- BiSbSeTe2 (P2/m): PBE+D3(BJ) crystal density 7.177 g/cm^3, mean distance to the closest neighbouring atom 3.007 Å, lattice parameter along the a axis 7.363 Å, lattice parameter b 4.242 Å, lattice parameter c 10.15 Å, β angle of the conventional unit cell 104.0 deg
- LiZnN (P4/nmm): PBE crystal density 4.539 g/cm^3, mean distance to the closest neighbouring atom 2.169 Å; vs expt.: LiZnN (antifluorite type, F-43m): density 4.61 g/cm³
- α-Sr2CrO4: PBEsol (remark: not the ground state) crystal density 5.464 g/cm^3, mean distance to the closest neighbouring atom 2.075 Å, lattice parameter along the a axis 3.759 Å, lattice parameter c 12.53 Å, mean distance d_avg of the 6 nearest atoms from the Cr site 1.908 Å; vs expt.: a = 3.819, c = 12.505 Å (powder XRD)
- TaNbSb2 (Imm2): PBEsol crystal density 10.41 g/cm^3, mean distance to the closest neighbouring atom 2.769 Å, lattice parameter along the a axis 3.680 Å, lattice parameter b 3.706 Å, lattice parameter c 12.10 Å, mean distance d_avg of the 6 nearest atoms from the Sb site 2.778 Å
- PtCoFe6 (R-3m): PBEsol crystal density 10.36 g/cm^3, mean distance to the closest neighbouring atom 2.414 Å, lattice parameter along the a axis 4.056 Å, lattice parameter c 19.88 Å, mean distance d_avg of the 14 nearest atoms from the Fe site 2.650 Å
- Si3Ge5 (Pm): PBEsol crystal density 4.266 g/cm^3, mean distance to the closest neighbouring atom 2.401 Å, lattice parameter along the a axis 6.822 Å, lattice parameter b 3.945 Å, lattice parameter c 12.94 Å, β angle of the conventional unit cell 90.02 deg
- Mg2TiGeO6 (R3): r2SCAN crystal density 4.445 g/cm^3, mean distance to the closest neighbouring atom 1.928 Å, lattice parameter along the a axis 5.040 Å, lattice parameter c 13.51 Å, mean distance d_avg of the 6 nearest atoms from the Ti site 1.985 Å
- Li2VNbS6 (R-3): PBEsol crystal density 3.388 g/cm^3, mean distance to the closest neighbouring atom 2.352 Å, lattice parameter along the a axis 6.118 Å, lattice parameter c 15.88 Å, mean distance d_avg of the 6 nearest atoms from the V site 2.312 Å
- Hf2Zr2GeO10 (R-3m): PBEsol crystal density 8.185 g/cm^3, mean distance to the closest neighbouring atom 2.128 Å, lattice parameter along the a axis 3.548 Å, lattice parameter c 43.09 Å, mean distance d_avg of the 8 nearest atoms from the Ge site 2.095 Å
- SrGa2TiO6 (R32): r2SCAN crystal density 5.586 g/cm^3, mean distance to the closest neighbouring atom 1.933 Å, lattice parameter along the a axis 5.353 Å, lattice parameter c 13.33 Å, mean distance d_avg of the 6 nearest atoms from the Ga site 1.997 Å
- YIn2BN4 (I4/mmm): PBEsol crystal density 6.655 g/cm^3, mean distance to the closest neighbouring atom 1.879 Å, lattice parameter along the a axis 4.889 Å, lattice parameter c 8.046 Å, mean distance d_avg of the 2 nearest atoms from the B site 1.514 Å
- BiPd (R-3m): PBE crystal density 11.62 g/cm^3, mean distance to the closest neighbouring atom 2.908 Å, lattice parameter along the a axis 3.552 Å, lattice parameter c 12.37 Å, shortest interatomic distance involving Pd 2.908 Å; vs expt.: BiPd (sobolevskite, P63/mmc): density 11.88 g/cm³ (X-ray density)
- HfSiO4 (I4_1md): PBE crystal density 7.191 g/cm^3, mean distance to the closest neighbouring atom 1.819 Å, lattice parameter along the a axis 6.453 Å, lattice parameter c 6.002 Å, mean distance d_avg of the 6 nearest atoms from the Hf site 2.067 Å; vs expt.: HfSiO4 (hafnon (zircon type), I41/amd): density 6.97 g/cm³
- pyrite-type HAlO2, +0.8% strain applied along the [001] axis: r2SCAN crystal density 3.687 g/cm^3, mean distance to the closest neighbouring atom 1.372 Å, minimum distance from O to its nearest neighbors 1.181 Å, maximum distance from O to its first-shell neighbors 1.181 Å, average strain perpendicular to the loading direction -0.153 %; vs expt.: unstrained HAlO2 (diaspore, Pnma): density 3.44 g/cm³ (printed as specific gravity)
- AlP3N4 (Pmm2): PBE+D3(BJ) crystal density 3.227 g/cm^3, mean distance to the closest neighbouring atom 1.724 Å, lattice parameter along the a axis 3.470 Å, lattice parameter b 5.703 Å, lattice parameter c 4.575 Å, mean distance d_avg of the 3 nearest atoms from the P site 1.774 Å
- LaNi2Sn2 (I4/mmm): PBE crystal density 7.728 g/cm^3, mean distance to the closest neighbouring atom 2.717 Å, lattice parameter along the a axis 4.500 Å, lattice parameter c 10.48 Å, mean distance d_avg of the 5 nearest atoms from the Sn site 2.609 Å; vs expt.: a = 4.461, c = 10.19 Å (CeAl2Ga2 type)